Calculated properties

Compound & Symmetry & expt. & Method & Result \\
\hline
NaSbO3 & Fd-3m & NaSbO3 (R-3): refractive index = 1.75 (powder, commercial grade, about 95% pure), size of the birefringence = 0.21 (at 589 nm, optically negative, rotary compensator) & DFT-HSE06 & electronic part of the relative permittivity (ε$_{el}$) 3.07; refractive index 1.75; Δn 0.000; normal-incidence reflectance below the band gap 0.075; electronic dipole polarizability 6.58 Å³ per formula unit \\
Ba$_2$Zn$_2$O$_2$TeSe & P3m1 & - & DFT-HSE06 & electronic part of the relative permittivity (ε$_{el}$) 4.98; refractive index 2.23; Δn 0.255; normal-incidence reflectance below the band gap 0.145; electronic dipole polarizability 26.6 Å³ per formula unit \\
Zr$_3$TiO$_8$ & I$\bar{4}$2m & - & DFT-r2SCAN & electronic part of the relative permittivity (ε$_{el}$) 5.25; ionic dielectric constant ε$_{ion}$ 33.2; refractive index 2.29; Δn 0.142; normal-incidence reflectance below the band gap 0.154; electronic dipole polarizability 18.6 Å³ per formula unit \\
marcasite-type OsAs$_2$ & - & - & DFT-r2SCAN & electronic part of the relative permittivity (ε$_{el}$) 17.9; ionic dielectric constant ε$_{ion}$ 11.8; refractive index 4.23; Δn 0.683; normal-incidence reflectance below the band gap 0.381; electronic dipole polarizability 10.4 Å³ per formula unit \\